First-principles data

- Sr2ScNbO6 (I4/m): r²SCAN (remark: doubtful) electron effective mass m* 0.79 m_e
- Re2S2SeTe, two-dimensional (2D) nanosheet: RPBE (remark: doubtful: it includes the strain energy of another functional's geometry) formation enthalpy -0.12 eV per atom
- HfVAlC (P3m1), P3m1-type order, 50% pairs of dissimilar atoms: LDA (VWN) density of states within about 0.4 eV of the Fermi energy 0.517 states/eV per atom
- Hf2Se3S, sheet, +1.6% uniaxial strain along a shortest lattice vector, other dimensions held: PBE0@PBE calculated energy band gap 2.06 eV
- BaH2 (Pnma), uniaxial [100] strain of -1.2%: PBEsol static relative permittivity 10.6
- In2AlGaSb4 (Pm): revPBE calculated energy band gap 0.00 eV
- Hg2SeTe (R3m): MACE-MPA-0 (machine-learned potential) (remark: without LO-TO splitting) highest optical phonon frequency at Γ 140 cm^-1
- diamond-cubic Ge: PBE (remark: without LO-TO splitting) highest optical phonon frequency at Γ 275 cm^-1; vs observed: highest zone-centre phonon = 300.5 cm⁻¹ (diamond cubic, 300 K, micro-Raman spectroscopy)
- Sc2O2S (P63/mmc), +1% uniaxial strain along [1-100]: PBEsol atomic volume 13.3 Å^3/atom; vs observed: unstrained Sc2O2S (P63/mmc): volume = 13.43 Å³/atom (diffraction)
- MnB2 (P6/mmm): PBE (remark: not the ground state) minimum optical phonon frequency ω_min at the Γ point (imaginary modes negative) 378.8 cm^-1
- Cu4GaVO8 (I-4m2): r²SCAN total magnetic moment per atom 0.29 μB/atom
- MgHfTiO5 (Amm2), -1.2% uniaxial strain along [001]: PBEsol unit cell dimension a 10.19 Å, unit-cell edge length b 3.873 Å, c-axis lattice parameter 9.860 Å, D_calc 5.646 g cm⁻³, ⟨dNN⟩ 1.948 Å, d_min(Hf–first shell) 1.961 Å
- MoCr2Si6 (C222), biaxially strained by +0.5% in the (010) plane: PBEsol longest Cr bond length in the first coordination shell 2.602 Å, perpendicular strain ε⊥ along the (010) normal -0.224 %
- Na5AsF2 (P4/mmm), at 12 gigapascals: LDA atomic volume 14.7 Å^3/atom
- ZnSnO2, two-dimensional (2D) nanosheet: PBE (remark: doubtful) IP 5.06 eV
- SnCdO2, two-dimensional (2D) nanosheet: PBE (remark: doubtful) E_vac − E_CBM 3.50 eV
- cubic CsPbBr3, biaxially strained by -1% in the (111) plane: PET-OMat-S (machine-learned potential) E_strain 0.538 meV per atom, half-trace of the in-plane stress tensor (compression negative) -0.195 GPa
- Sn2GeTe6, two-dimensional (2D) nanosheet: PBE work function Φ 5.10 eV
- Co8SiGe3 (P-6m2), at 7.5 GPa: PBEsol atomic volume 10.6 Å^3/atom
- CuSbTe2 (R3m), at 2 gigapascals: PBE atomic volume 30.9 Å^3/atom
- SnSSe (P3m1): r2SCAN+rVV10 calculated energy band gap 0.83 eV; vs observed: SnSSe (alloy, P-3m1): band gap = 1.59 eV (nanostructure, diffuse reflectance)
- S (P3121): PBE+D4 calculated energy band gap 1.57 eV; vs observed: S (Fddd): band gap = 2.65 eV (direct)
- B2 PdMn, under biaxial strain of +3% in the (110) plane, other dimensions fixed: PBEsol density of states within about 0.4 eV of the Fermi energy 0.591 states/eV per atom, highest spin magnetic moment among all atomic sites 3.881 μB, half-trace of the in-plane stress tensor (compression negative) 8.376 GPa; vs observed: unstrained PdMn (P4/mmm): ordered moment = 4.4 μB (for Mn, neutron diffraction)
- ScGaGeSiO7 (P1): optB88-vdW electron effective mass m* 0.46 m_e